Simulation summary

compound & symmetry & case & theory & remark & result & experiment \\
\hline
monoclinic Mo1 S4 Sn1 & Cm, no. 8 & - & r2SCAN+D3(BJ) & - & average nearest-neighbor distance at the 6-coordinate Sn site 2.628 Å & - \\
monoclinic ordered PdNiSi0.5Ge1.5 & Pm, no. 6 & +2% biaxial strain parallel to (001), zero out-of-plane strain & DFT (PBEsol) & - & theoretical bandgap 0.00 eV & - \\
tetragonal F4 K1 Mn1 Tl1 & I4mm, no. 107 & - & r2SCAN meta-GGA & - & effective mass of electrons 0.67 m_0 & - \\
tetragonal Au1 Zr2 & I4/mmm, no. 139 & - & DFT (PBE) & - & min. optical phonon freq. at Γ (imag. as negative) 93.83 cm^-1 & - \\
Cu2InGaTe4 & I-4 & - & PBE0 & - & theoretical bandgap 1.77 eV & Cu2InGaTe4 (alloy, I-42d): band gap 1.27 eV (film, optical absorption) \\
tetragonal ordered AlAs0.4Sb0.6 & I-4m2, no. 119 & (001)-plane biaxial strain: +0.5% & DFT (PBEsol) & - & min. optical phonon freq. at Γ (imag. as negative) 53.18 cm^-1 & - \\
trigonal C2 Si1 Ta1 & P3m1, no. 156 & -1.5% biaxial strain parallel to (0001), zero out-of-plane strain & DFT (PBEsol) & - & mean NN distance 1.946 Å; shortest C–neighbor distance in the first coordination shell 1.898 Å; distance from C to its farthest first-shell neighbor 2.145 Å & - \\
tetragonal As2 Cu1 In3 Se2 & P-4m2, no. 115 & uniaxial [110] strain of +3%, laterally clamped & PET-MAD-S 1.6 (machine-learned potential) & - & strain energy Es 5.491 meV/atom; uniaxial stress (+ tensile, − compressive) 2.204 GPa & - \\
beta-Si3N4 & P63/m, no. 176 & (0001)-plane biaxial strain: -0.75% & GFN1-xTB (tight binding) & - & reciprocal of the direction-averaged inverse hole effective mass 1.666 m_0; strain energy Es 1.635 meV/atom; mean in-plane stress (negative in compression) -3.111 GPa & - \\
tetragonal N2 Ta1 Ti1 & P4/mmm, no. 123 & - & PET-OMat-S (machine-learned potential) & - & volume 10.3 Å³/atom & - \\
zeta phase FeZn13 & - & - & PET-OMat-S (machine-learned potential) & - & volume 14.7 Å³/atom & volume 14.66 Å³/atom (293 K, diffraction) \\
orthorhombic ordered Sn0.5Ge0.5O & Cmc21, no. 36 & - & revPBE & doubtful: it includes the strain energy of another functional's geometry & heat of formation -0.95 eV/atom & - \\
monoclinic ordered PbSe0.6Te0.4 & C2/m, no. 12 & (001)-plane biaxial strain: +0.5% & DFT (PBEsol) & - & lattice parameter a 14.71 Å; cell parameter along the b axis 4.435 Å; c-axis length 10.74 Å; mass density 8.318 g/cc; mean NN distance 3.086 Å; shortest Se–neighbor distance in the first coordination shell 3.040 Å & - \\
rhombohedral C1 Si1 Ta1 Zr1 & R3m, no. 160 & - & DFT (PBE) & - & density of states N(E) averaged over approximately EF ± 0.2 eV 0.637 states/eV per atom; avg. Fermi velocity vF 4.029 10⁵ m/s & - \\
Sr2PbTi3O9 & P4/mmm & +1% biaxial strain in the (001) plane & r2SCAN meta-GGA & doubtful: the result may have an error that comes from the set-up or the analysis & reciprocal of the direction-averaged inverse hole effective mass 1.419 m_0 & - \\
rhombohedral ordered In0.5Ga0.5AlO3 & R3, no. 146 & - & DFT (PBEsol) & - & theoretical bandgap 2.82 eV & - \\